Simulation summary

Calculations on tetragonal Ge2 Nb1 V2 (P4/mbm) with DFT-PBE yield an energy of formation of -0.27 eV/atom.
Calculations on trigonal ordered BeHg₀.₅Zn₁.₅S₃ (P3m1) with DFT-PBE yield a calculated band gap of 0.97 eV.
With LAK, we obtain for W6RhPt (P4/mmm) (+2% biaxial strain in the (001) plane, other dimensions held) a density of states within about 0.2 eV of the Fermi level of 0.813 states/eV per atom.
With DFT-PBEsol, we obtain for hexagonal Fe2 O9 Se3 (P6₃/m) (under uniaxial strain of +1.5% in the [0001] direction) (remark: not the ground state) a largest spin moment on one atom of 3.931 μB, an energy relative to the unstrained cell of 0.728 meV/atom and a uniaxial stress, positive in tension of 1.321 GPa.
Calculations on 4H-SiC (P63mc) (+1% biaxial strain in the (11-20) plane) with DFT-PBEsol yield a strain normal to the (11-20) plane of -0.319 %.
With PBE+U, we obtain for BaFePO5 (C2) a largest spin moment on one atom of 4.160 μB.
With DFT-HSE06, we obtain for rhombohedral ordered Ge₀.₇₅Si₀.₂₅ (R3m) ((101̄0) plane strained biaxially by -3%) a calculated band gap of 0.70 eV.
Calculations on perovskite potassium magnesium fluoride with SevenNet-l3i5 (machine-learned potential) yield a longitudinal speed of sound in a polycrystal of 6.412 km/s, a transverse speed of sound in a polycrystal of 3.781 km/s and an elastic Debye temperature of 526.4 K. Experimentally, it has a longitudinal speed of sound of 6.62 km/s (perovskite structure, polycrystal), a transverse speed of sound of 3.934 km/s (cubic perovskite, 293 K, Hill average of single-crystal elastic constants, ultrasonic pulse) and a Debye temperature of 556.5 K (cubic perovskite, 293 K, from elastic constants, from room-temperature elastic constants, Hill average, ultrasonic pulse).
Calculations on tetragonal Cu2 Ge2 Sr1 (I4/mmm) with DFT-PBEsol yield a volume of 18.0 Å³/atom.
Calculations on rhombohedral Ag6 Sc1 Y1 (R3̄m) with DFT-PBEsol yield a density of 8.710 g/cm³, a mean distance to the nearest neighbour of 2.834 Å, a lattice constant a of 4.715 Å, a lattice constant c of 23.20 Å and a mean distance from the Sc site to its 8 nearest neighbours of 2.850 Å.
Calculations on cubic Ag2 Tm1 Y1 (Fm3̄m) (under biaxial strain of +1.5% in the (111) plane, other dimensions fixed) with PW91 yield a net moment of 0.32 μB/atom.
Calculations on tetragonal BTO (P4mm) with MACE-MPA-0 (machine-learned potential) yield a volume of 13.4 Å³/atom. Measurements on it find a volume of 12.86 Å³/atom (diffraction).
With DFT-PBE, we obtain for orthorhombic As4 Mo3 Ta1 (Cmc2₁) a volume of 16.8 Å³/atom.
Calculations on α-Sn (Fd-3m) (-1.5% biaxial strain in the (001) plane) with PET-OMat-S (machine-learned potential) yield a lowest optical phonon at the zone centre (negative if imaginary) of 180.3 cm⁻¹.
With DFT-r2SCAN, we obtain for orthorhombic N3 P1 Sn1 (Amm2) (remark: without LO-TO splitting) a top optical phonon of 1098 cm-1.
With PBE+U, we obtain for monoclinic K2 O17 V8 (C2/m) a lattice constant a of 15.70 Å, a lattice constant b of 3.867 Å, a lattice constant c of 11.94 Å and a β of the conventional cell of 96.10 °.
With DFT-PBE, we obtain for tetragonal ordered Ba₀.₅Ca₀.₅HfO₃ (P4/mmm) a density of 7.262 g/cm³, a mean distance to the nearest neighbour of 2.250 Å, a lattice constant a of 5.888 Å, a lattice constant c of 4.158 Å and a mean distance from the Ba site to its 12 nearest neighbours of 2.960 Å.
Calculations on orthorhombic tantala (Ta₂O₅) (Pbam) ((001) plane strained biaxially by -3%) with DFT-PBEsol (remark: without LO-TO splitting) yield a top optical phonon of 1034 cm-1.
With DFT-PBEsol, we obtain for In4SbAs2P (P-42m) a volume of 29.0 Å³/atom.
Calculations on trigonal ordered Hg₀.₂₅Mg₀.₇₅S₀.₇₅Se₀.₂₅ (P3m1) with DFT-PBEsol yield a lowest optical phonon at the zone centre (negative if imaginary) of 30.62 cm⁻¹.
With r2SCAN+D4, we obtain for tetragonal As1 H1 Li4 (I4₁/a) a static permittivity of 17.5.
With DFT-PBEsol, we obtain for cubic cadmium thioaluminate (CdAl₂S₄) (Fd3̄m) (lattice parameters set to ZnAl₂S₄ values) a calculated smallest direct gap of 2.521 eV. Experiment gives unstrained CdAl2S4 (I-4) a band gap of 3.82 eV (single crystal, 295 K, transmittance and reflectance).
With r2SCAN+rVV10, we obtain for tetragonal Bi1 I1 Na1 Y1 (P4/mmm) a calculated band gap of 0.00 eV.
Calculations on orthorhombic F2 N2 Si1 Ti1 (Cmmm) (lattice parameters set to SiGeN₂F₂ values) with DFT (LDA) yield a net moment of 0.00 μB/atom.
Calculations on triclinic Al1 Ga2 O6 Sc1 (P1) ((100) plane strained biaxially by +1.5%) with DFT-PBEsol yield a longest distance from Al to its first shell of neighbours of 2.065 Å and a strain normal to the (100) plane of -1.584 %.
With DFT-PBEsol, we obtain for tetragonal Na1 Pb3 (P4/mmm) ((110) plane strained biaxially by -0.75%) (remark: doubtful) a density of states within about 0.2 eV of the Fermi level of 0.510 states/eV per atom, a mean Fermi velocity of 5.466 10⁵ m/s and an energy relative to the unstrained cell of 0.719 meV/atom.
With GFN1-xTB (tight binding), we obtain for rhombohedral carbon (C) (R3̄) a lowest optical phonon at the zone centre (negative if imaginary) of 755.2 cm⁻¹.
Calculations on hexagonal Ti7 V1 (P6̄m2) ((0001) plane strained biaxially by +1%) with GFN1-xTB (tight binding) yield a volume of 17.6 Å³/atom.
Calculations on MoWS2Te2 (P-6m2) (-0.75% biaxial strain in the (0001) plane) with PBE+D3(BJ) yield a strain normal to the (0001) plane of 0.281 %.
With DFT-HSE06, we obtain for monoclinic Ge1 O6 Si1 Ti1 (P2) (under biaxial strain of -3% in the (001) plane, other dimensions fixed) a calculated band gap of 6.37 eV.
Calculations on tetragonal Al2 Co1 Ru1 (I4/mmm) with SCAN yield a volume of 12.2 Å³/atom.
With DFT (LDA), we obtain for cubic Au1 Mn1 (Pm3̄m) (remark: not the ground state) a net moment of 1.92 μB/atom.